Simulation summary

At the optB86b-vdW level, Ru3PtVSi5 (space group P4mm) shows a density of states N(E) averaged over approximately EF ± 0.2 eV of 0.393 states/eV per atom. At the revTPSS level, tetragonal In₂SbBi (space group #99) (+2.4% biaxial strain in the (110) plane) shows a theoretical energy gap of 0.00 eV. According to LDA, cubic LaAlO3 (space group Pm-3m) (+2.25% biaxial strain in the (001) plane) (remark: without LO-TO splitting) has a highest Γ-point phonon frequency of 754 cm-1. At the revPBE+D3(BJ) level, wurtzite AlSb (space group P63mc) (-1.5% uniaxial strain along [0001]) shows a theoretical energy gap of 1.02 eV. When unstrained AlSb (zincblende, F-43m) is measured, the band gap is 1.58 eV (300 K). At the r2SCAN+rVV10 level, hexagonal TiNbW₂S₄Se₄ (space group #187) shows an E_form of -0.99 eV atom⁻¹. According to PET-OMat-S (machine-learned potential), rhombohedral Ir₃PdFe₃ (space group #146) has an E_form of 0.00 eV atom⁻¹. At the PBEsol level, alpha-MgSO₄ (+2.4% uniaxial strain along [010], other dimensions held) shows an avg. NN distance rNN of 1.571 Å, a shortest O–X distance (X in the first shell) of 1.461 Å and a longest center-to-vertex distance in the O coordination polyhedron of 1.509 Å. At the PBEsol level, cubic ZrCd₃ (space group #221) shows a bulk modulus B0 of 91 GPa. According to PBEsol, hexagonal Ce₃TaO₆Cl₃ (space group #176) (+1.6% biaxial strain in the (0001) plane) has a strain perpendicular to the (0001) plane of -0.688 %. At the WC level, trigonal ZrMoN₂ (space group #164) shows a density of states N(E) averaged over approximately EF ± 0.2 eV of 0.313 states/eV per atom. At the PBE level, TiSiO4 (space group C2) shows an E_form of -2.91 eV atom⁻¹. At the PW91 level, hcp Ni (space group P63/mmc) shows a density of states N(E) averaged over approximately EF ± 0.2 eV of 2.069 states/eV per atom, a spin polarization near the Fermi level of -83.20 % and a largest atomic spin magnetic moment of 0.654 μ_B. Experimentally, Ni (Fm-3m) has an ordered moment of 0.6 μB (for Ni, reduced to saturation at 0 K). According to PBEsol, cubic Co (space group #229) has a theoretical energy gap of 0.00 eV. Measurements on Co (phase not stated) find a band gap of 0 eV (a metal, no gap). At the r²SCAN level, hexagonal Y₂MnCoO₆ (space group #187) (remark: not the ground state; doubtful: it includes the strain energy of another functional's geometry) shows an E_form of -2.70 eV atom⁻¹. According to PBEsol, Ti2PdZn (space group P4/mmm) (-1% biaxial strain in the (001) plane) has a density of states N(E) averaged over approximately EF ± 0.2 eV of 1.062 states/eV per atom, an average band velocity magnitude at EF of 2.606 10⁵ m/s, a strain energy Es of 1.028 meV atom⁻¹ and a direction-averaged in-plane stress σip (positive for tension) of -0.905 GPa. At the PBE level, rhombohedral Li₁₆Ta₂N₈O (space group #148) (+0.75% biaxial strain in the (0001) plane) shows an electron effective mass m* of 0.80 m_e. According to PBE+D3(BJ), trigonal Zn₃In₂S₆ (space group #156) has a minimum optical phonon frequency ω_min at the Γ point (imaginary modes negative) of 29.85 cm-1. At the PBEsol level, rhombohedral ScGaN₂ (space group #166) (on the lattice of ScInN2) shows a ⟨ε∞⟩ of 10.13. At the HSE06 level, rock-salt LiCl (space group #225) (+2% biaxial strain in the (001) plane) shows a theoretical energy gap of 7.77 eV. Experimentally, unstrained LiCl (Fm-3m) has a band gap of 9.5 eV (approximate, exciton absorption not clearly separated, optical absorption). At the PBE level, HfNbGe2Si2 (space group C2) (+1% uniaxial strain along [010], other dimensions held) shows an avg. NN distance rNN of 2.645 Å, a shortest Hf–X distance (X in the first shell) of 2.684 Å and a longest center-to-vertex distance in the Hf coordination polyhedron of 3.373 Å. According to PBE, cubic CoCuAl (space group #216) (+1.5% biaxial strain in the (111) plane) has a unit cell dimension a of 5.556 Å, a density of 5.795 g/cc, an avg. NN distance rNN of 2.393 Å, a shortest Cu–X distance (X in the first shell) of 2.387 Å, a longest center-to-vertex distance in the Cu coordination polyhedron of 2.412 Å and a strain perpendicular to the (111) plane of -2.577 %. According to rev-vdW-DF2, monoclinic Zr₄Se₃Te₅ (space group #6) has an E_form of -0.95 eV atom⁻¹. At the PBEsol level, rhombohedral WMo₄ (space group #166) shows a density of states N(E) averaged over approximately EF ± 0.2 eV of 0.832 states/eV per atom. At the rev-vdW-DF2 level, 2H-WSe₂ shows a directionally averaged hole effective mass (harmonic mean) of 0.869 m_e, an arithmetic mean of the Voigt and Reuss shear moduli of 35.67 GPa, a Hill-averaged Young's modulus of 86.53 GPa, a C11 of 189.1 GPa and a C12 of 38.63 GPa. In the lab, WSe2 (1H monolayer, P63/mmc) shows a hole mass of 0.42 m_e (monolayer, doped, scanning SET compressibility). In the lab, WSe2 (P63/mmc) shows a Young's modulus of 258.6 GPa (monolayer).